DFT results

[HSE06] BaCa8As2P4 (P1): computed band gap = 2.1 eV
[LC-ωPBE] rhombohedral sodium bismuth sulfide (NaBiS2) (R3m, No. 160): computed band gap = 6.3 eV; vs lab value: NaBiS2 (alloy, Fm-3m): band gap 1.4 eV (nanostructure, optical absorption)
[vdW-DF] alpha-Ti (P63/mmc), -1.2% biaxial strain in the (10-10) plane: computed band gap = 0.0 eV; vs lab value: unstrained Ti (P63/mmc): band gap 0 eV (a metal, no gap)
[LDA] hexagonal cesium magnesium bromide (CsMgBr3) (P6_3/mmc, No. 194), in the CsMgI3 lattice: computed band gap = 3.3 eV
[PBEsol] KGaSiSeS3 (P1): computed band gap = 3.1 eV
[HLE16] tetragonal AgCd2InS4 (I-42m, No. 121), (001) biaxial strain, ε = -1.5%: computed band gap = 2.2 eV
[DD-r2SCANH] hexagonal CN2O2Y2 (P6_3/mmc, No. 194): computed band gap = 6.2 eV
[PBEsol] GaGeIO6 (P312): computed band gap = 0.9 eV
[r2SCAN+rVV10] PtSeBr2 (P21/m): computed band gap = 1.4 eV
[HSE06] Mn2OsSn (F-43m), on the lattice of Mn2FeSn: computed band gap = 0.0 eV
[HSE06] Mg3AuZn2 (P4/mmm): computed band gap = 0.0 eV
[B1WC] MgCdC2N4 (R-3m), 1 + 1 superlattice: computed band gap = 4.2 eV
[sX-LDA] gamma-molybdenum monocarbide: computed band gap = 0.0 eV; vs lab value: MoC (phase not stated): band gap 0 eV (a metal, no gap)
[vdW-DF-cx] monoclinic AgCu3Pt (Cm, No. 8): computed band gap = 0.0 eV
[DSH] AsSeCl (P3m1), at 4 GPa: computed band gap = 1.5 eV
[SCAN+rVV10] orthorhombic HfPt5 (Cmmm, No. 65): computed band gap = 0.0 eV
[r2SCAN] cubic GeSn (F-43m, No. 216), at p = 1 GPa: computed band gap = 0.0 eV
[WC] MnIrCoPb (F-43m), at 12 GPa: computed band gap = 0.0 eV
[optB88-vdW] NbRuCu (I4mm): computed band gap = 0.0 eV
[LDA+SOC] rhombohedral F6IrSr (R-3, No. 148): computed band gap = 0.2 eV
[r2SCAN] trigonal Ba3Cu2Mg2P4 (P-3m1, No. 164): computed band gap = 0.3 eV
[HSE06] tetragonal Cr8HfTa3 (P-4m2, No. 115): computed band gap = 0.0 eV
[GLLB-SC] monoclinic PRuSe (P2_1/c, No. 14), (001) biaxial strain, ε = +2.25%: computed band gap = 0.6 eV
[HSE12s] LaHO2 (P21/m): computed band gap = 5.7 eV